With PET-MAD-S 1.6 (machine-learned potential), we obtain for pyrite-type GeN<sub>2</sub> (-1% uniaxial strain along [111]) a volume per atom of 8.5 Å³/atom.

With PET-MAD-S 1.6 (machine-learned potential), we obtain for AuHg<sub>2</sub>GaS<sub>4</sub> (#121) an E<sub>form</sub> of -0.35 eV atom⁻¹.

With DFT (r2SCAN), we obtain for Hf<sub>2</sub>VIn (#123) (-0.5% biaxial strain in the (001) plane) a near-Fermi-level density of states (DOS, window half-width ≈ 0.2 eV) of 0.962 states/eV per atom, a mean Fermi velocity ⟨v<sub>F</sub>⟩ of 3.075 10⁵ m/s, a strain-induced change in total energy of 0.402 meV/atom and a direction-averaged in-plane stress σ<sub>ip</sub> (positive for tension) of -0.686 GPa.

With vdW-DF-cx, we obtain for Mo2CoPtAl8 (R3) (-4.5% biaxial strain in the (10-10) plane) a near-Fermi-level density of states (DOS, window half-width ≈ 0.4 eV) of 0.391 states/eV per atom.

With PET-MAD-S 1.6 (machine-learned potential), we obtain for CaGaSn (P63/mmc) (at 2 GPa) a volume per atom of 24.5 Å³/atom.

Calculations on Mg<sub>5</sub>Mn<sub>2</sub>Se<sub>3</sub>Te<sub>4</sub> (#160) with PET-OMat-S+D3(BJ) (machine-learned potential) yield an E<sub>form</sub> of -0.75 eV atom⁻¹.

Calculations on Sc4CoRu3C8 (I-42m) with DFT (r2SCAN) yield a calculated band gap E<sub>g</sub> of 0.00 eV.

Calculations on CoPtNi2Si4 (Amm2) (Amm2 order with 60% unlike pairs) with HISS yield a near-Fermi-level density of states (DOS, window half-width ≈ 0.4 eV) of 0.195 states/eV per atom.

With DFT (r2SCAN), we obtain for In<sub>5</sub>GaN<sub>5</sub>As (#8) (-1% biaxial strain in the (001) plane) a longest Ga bond length in the first coordination shell of 2.095 Å and a perpendicular strain ε<sub>⊥</sub> along the (001) normal of 0.969 %.

Calculations on alpha-tellurium dioxide (#92) (-1% uniaxial strain along [001]) with DD-r²SCANH yield a calculated band gap E<sub>g</sub> of 4.68 eV. When unstrained TeO2 (α, P41212) is measured, the optical gap is 3.75 eV.

Calculations on In4BNAs4 (R3m) with AK13 yield a calculated band gap E<sub>g</sub> of 0.00 eV.

Calculations on In<sub>4</sub>BP<sub>4</sub>Sb (#44) with MACE-MPA-0 (machine-learned potential) (remark: without LO-TO splitting) yield a highest-frequency Γ mode without LO–TO splitting of 412 cm-1.

With MACE-MPA-0 (machine-learned potential), we obtain for NbMoCo<sub>6</sub> (#123) a volume per atom of 12.0 Å³/atom.

With hybrid DFT (HSE06), we obtain for K<sub>2</sub>H<sub>2</sub>Te (#15) a calculated minimum direct energy gap of 4.098 eV, a modulus of rigidity (Hill average) of 4.88 GPa, a Young's modulus E in the Hill approximation of 13.10 GPa, a Hill-averaged Poisson ratio of 0.341, a polycrystalline longitudinal sound velocity of 2.858 km s⁻¹ and a transverse sound velocity v<sub>t</sub> of the polycrystalline aggregate of 1.403 km s⁻¹.

With hybrid DFT (HSE06), we obtain for Ga<sub>4</sub>Al<sub>3</sub>P<sub>2</sub>As<sub>5</sub> (#44) (at 4 GPa) a volume per atom of 21.1 Å³/atom.

Calculations on Sn<sub>4</sub>SiS<sub>4</sub>Se<sub>6</sub> (#156) with rev-vdW-DF2 yield an E<sub>form</sub> of -0.37 eV atom⁻¹.

With WC, we obtain for fergusonite lutetium niobate (#15) (remark: doubtful: it includes the strain energy of another functional's geometry) an E<sub>form</sub> of -3.37 eV atom⁻¹.

Calculations on a two-dimensional crystal of cadmium(II) bromide (+2% uniaxial strain in its plane, at right angles to a shortest lattice vector, other dimensions held) with BLYP yield a strain-induced change in total energy of 0.895 meV/atom and a σ<sub>2D</sub> (uniaxial, tensile positive) of 0.419 N/m.

Calculations on Hf<sub>4</sub>MoIr<sub>3</sub> (#139) with vdW-DF-cx yield a near-Fermi-level density of states (DOS, window half-width ≈ 0.2 eV) of 0.387 states/eV per atom.

With hybrid DFT (HSE06), we obtain for Pt<sub>5</sub>Au<sub>3</sub> (#166) (remark: doubtful: it includes the strain energy of another functional's geometry) an E<sub>form</sub> of 0.02 eV atom⁻¹.

With HSEsol, we obtain for C14H10 (P21) (at 3 GPa) a calculated minimum direct energy gap of 3.235 eV.

With DFT (r2SCAN), we obtain for Cd<sub>5</sub>Ir<sub>6</sub>Al (#71) an elastic-constant Debye temperature T<sub>D</sub> of 275.8 K.

With DFT (PBEsol), we obtain for Gd<sub>3</sub>Pd<sub>3</sub>AlGa<sub>2</sub> (#38) a volume per atom of 19.5 Å³/atom.

Calculations on C2N2O6S2 (C2/c) with r²SCAN+D3(BJ)-ATM (remark: doubtful) yield an average electron effective mass of 4.54 mₑ.

Calculations on MgCd<sub>2</sub>Sn<sub>2</sub>Se<sub>5</sub> (#166) (R-3m order with 20% unlike pairs) with PET-OMAD-S (machine-learned potential) yield a B<sub>0</sub> of 59 GPa.

Calculations on Pb<sub>3</sub>CdSe<sub>2</sub>Te<sub>2</sub> (#166) (+1.5% biaxial strain in the (11-20) plane, other dimensions held) with PET-MAD-S 1.6 (machine-learned potential) yield a strain-induced change in total energy of 4.250 meV/atom and a direction-averaged in-plane stress σ<sub>ip</sub> (positive for tension) of 1.409 GPa.

With r²SCAN+D3(BJ), we obtain for MoNbS<sub>4</sub> (#59) (on the lattice of MoReS4) a near-Fermi-level density of states (DOS, window half-width ≈ 0.4 eV) of 0.495 states/eV per atom, a modulus of rigidity (Hill average) of 34.37 GPa, a Young's modulus E in the Hill approximation of 87.82 GPa and a Hill-averaged Poisson ratio of 0.277.

With r²SCAN+D3(BJ), we obtain for C24H12 (P21/c) (at 2 GPa) a volume per atom of 8.5 Å³/atom. Experimentally, C24H12 (P21/c) at ambient pressure has a volume of 9.85 Å³/atom (diffraction).

Calculations on MgCd<sub>3</sub>Zn<sub>2</sub>S<sub>6</sub> (#156) (-3% biaxial strain in the (11-20) plane, other dimensions held) with DFT (PBEsol) yield an average electron effective mass of 0.18 mₑ.

With PBEsol+DMFT, we obtain for Nb<sub>2</sub>FeIr (#123) a largest local d moment surviving at long times in the paramagnet of 0.879 μB, a max. instantaneous d moment of 1.966 μB and a quasiparticle mass renormalization of 1.621.

Calculations on NbSn<sub>3</sub>Se<sub>6</sub>Te<sub>2</sub> (#156) with rev-vdW-DF2 yield a volume per atom of 25.8 Å³/atom.

Calculations on C<sub>6</sub>H<sub>4</sub>F<sub>8</sub>N<sub>2</sub>O<sub>6</sub> (#2) (-0.5% uniaxial strain along [100]) with r²SCAN+D3(BJ) yield a volume per atom of 10.5 Å³/atom. Measurements on unstrained C6H4F8N2O6 (P-1) find a volume of 11.69 Å³/atom (293 K, diffraction).